Crystal  Symmetry  Case  Method  Remark  Volume [Å^3/atom]  experimental value
ordered SnS₀.₈Se₀.₂  No. 71  -  DFT-PBE  -  25.5  -
ordered Ta₀.₅Nb₀.₅As₀.₅P₀.₅  No. 44  -1.2% (010) biaxial strain  LAK  -  16.8  -
ordered ZnS₀.₂₅Se₀.₇₅  No. 8  -  DFT-PBEsol  -  21.6  -
CdCuO2  R3m  -  DFT-PBE  -  14.2  -
Li₆BSi₂  No. 189  -  PET-OMat-S (machine-learned potential)  -  13.1  -
Si₃Sb₄  No. 176  -  PET-OMat-S (machine-learned potential)  -  33.0  -
InGa₂P₂As  No. 44  -  DFT-PBE  -  23.6  -
Cs3ScI6  Fm-3m  -  SevenNet-0 (machine-learned potential)  -  55.2  -
CoMo  No. 221  -  DFT-r2SCAN  -  13.5  -
Hf₂MoCN₂  No. 164  -  SevenNet-0 (machine-learned potential)  -  11.4  -
BiI3-type iron trichloride  -  +3% uniaxial deformation along [11-20]  DFT (LDA)  not the ground state  21.1  unstrained FeCl3 (R-3): volume 23.04 Å³/atom (diffraction)
zirconium monosulfide (ZrS)  No. 129  -1% (100) biaxial strain  PET-MAD-S 1.6 (machine-learned potential)  -  18.4  unstrained ZrS (P4/nmm): volume 19.88 Å³/atom (diffraction)
ordered Hf₀.₅Ti₀.₅N  No. 12  -  DFT-PBEsol  -  10.4  -
Ag₅InBiO₆  No. 149  -  DFT-PBEsol  -  14.6  -
Fe₃PtSeTe₃  No. 156  -  DFT-PBEsol  doubtful  17.7  -
Pt₃Cd₃Sn₂  No. 25  +1% (001) biaxial strain  DFT-PBE  -  21.4  -
Cr3Si-type Mo₃Pt  -  -  PET-OMat-S (machine-learned potential)  -  15.7  volume 15.50 Å³/atom (diffraction)
ordered Mg₀.₆Zn₀.₄S₀.₆Se₀.₄  No. 8  -  PET-OMat-S (machine-learned potential)  -  23.3  -
PbTe  P63/mmc  -1.5% biaxial strain in the (0001) plane  GFN1-xTB (tight binding)  -  29.8  unstrained PbTe (Fm-3m): volume 33.61 Å³/atom (298 K, diffraction)
W2Ti2S3Se5  P3m1  -  GFN1-xTB (tight binding)  -  18.0  -
HfMoN₂  No. 164  +0.8% (11-20) biaxial strain  DFT-r2SCAN  -  11.0  -
β-titanium  -  -  DFT-r2SCAN  -  17.2  volume 17.68 Å³/atom (298 K, diffraction)
BaMnSn₂  No. 139  -  PET-OMat-S (machine-learned potential)  -  31.7  -
CoRu₃GeSi₃  No. 6  -  PET-OMat-S (machine-learned potential)  -  13.6  -